Simulation summary

Within r²SCAN, CdGaSbTe (R3m, No. 160) (+2.25% biaxial strain in the (0001) plane) (remark: without LO-TO splitting) is found to have a highest zone-center phonon frequency of 191 cm⁻¹. Within r²SCAN, GaAuBi2 (R3m, No. 160) (remark: without LO-TO splitting) is found to have a highest zone-center phonon frequency of 173 cm⁻¹. Sr4CdSnP2As2 (Pm, No. 6) was studied in GGA-PBEsol (remark: without LO-TO splitting), where its highest zone-center phonon frequency equals 325 cm⁻¹. Within PET-MAD-S 1.6+D3(BJ) (machine-learned potential), Zn7S2Se3Te2 (R3m) (remark: without LO-TO splitting) is found to have a highest zone-center phonon frequency of 328 cm⁻¹. MgSiO3 (R3c) was studied in rigid-ion Morse (force field) (remark: without LO-TO splitting), where its highest zone-center phonon frequency equals 950 cm⁻¹. When MgSiO3 (R-3) is measured, the highest zone-centre phonon is 802 cm⁻¹ (powder, 293 K, Raman spectroscopy). Sc4Au3In (R-3m, No. 166) (at 4.5 GPa) was studied in PET-OMat-S (machine-learned potential) (remark: without LO-TO splitting), where its highest zone-center phonon frequency equals 224 cm⁻¹. Ba3AlO (Pm-3m) was studied in GGA-PBEsol (remark: without LO-TO splitting), where its highest zone-center phonon frequency equals 154 cm⁻¹. Lu2IrNi3 (R-3m, No. 166) was studied in r²SCAN (remark: without LO-TO splitting), where its highest zone-center phonon frequency equals 284 cm⁻¹. BAlAs2 (Pmm2) (-3% biaxial strain in the (001) plane) was studied in HSE (remark: without LO-TO splitting), where its highest zone-center phonon frequency equals 666 cm⁻¹. Within PET-OMAD-S (machine-learned potential), MgPtCuPb (F-43m, No. 216) (remark: without LO-TO splitting) is found to have a highest zone-center phonon frequency of 219 cm⁻¹. Within r²SCAN, RuPSe (P2_1/c, No. 14) (at 3 GPa) (remark: without LO-TO splitting) is found to have a highest zone-center phonon frequency of 393 cm⁻¹. Within MACE-MPA-0 (machine-learned potential), Ti3WIr2 (P4/mmm, No. 123) (remark: without LO-TO splitting) is found to have a highest zone-center phonon frequency of 269 cm⁻¹. Within r²SCAN, SrInGaSnO6 (R3) (remark: without LO-TO splitting) is found to have a highest zone-center phonon frequency of 666 cm⁻¹. CdMg4S4Se (I-4m2, No. 119) was studied in r²SCAN (remark: without LO-TO splitting), where its highest zone-center phonon frequency equals 401 cm⁻¹. Ti2GaC (R-3m) was studied in HSE (remark: without LO-TO splitting), where its highest zone-center phonon frequency equals 669 cm⁻¹. ZrNbRu (I4mm, No. 107) was studied in r²SCAN (remark: without LO-TO splitting), where its highest zone-center phonon frequency equals 262 cm⁻¹. Rb2NaGaI4 (P2/m) (at 1 GPa) was studied in GGA-PBEsol (remark: without LO-TO splitting), where its highest zone-center phonon frequency equals 140 cm⁻¹. AuCl (Cmme, No. 67) was studied in rVV10 (remark: without LO-TO splitting), where its highest zone-center phonon frequency equals 297 cm⁻¹. Within GGA-PBEsol, AuSn (R-3m, No. 166) (remark: without LO-TO splitting) is found to have a highest zone-center phonon frequency of 130 cm⁻¹. Cd2ZnS3 (P3m1, No. 156) was studied in GGA-PBEsol (remark: without LO-TO splitting), where its highest zone-center phonon frequency equals 325 cm⁻¹. Within revPBE0, BeHgCdTe3 (Imm2, No. 44) (on the lattice of BeHgZnTe3) (remark: without LO-TO splitting) is found to have a highest zone-center phonon frequency of 455 cm⁻¹. MgAg2SnS4 (P-42m) (-2% biaxial strain in the (001) plane) was studied in r²SCAN (remark: without LO-TO splitting), where its highest zone-center phonon frequency equals 362 cm⁻¹. chalcopyrite MgGeSb2 was studied in GGA-PBEsol (remark: without LO-TO splitting), where its highest zone-center phonon frequency equals 254 cm⁻¹. alpha-Sr2VO4 was studied in r²SCAN (remark: without LO-TO splitting), where its highest zone-center phonon frequency equals 568 cm⁻¹. Experimentally, Sr2VO4 (I4/mmm) has a highest zone-centre phonon of 605 cm⁻¹ (polycrystal, 280 K, Lorentz fit to infrared reflectivity).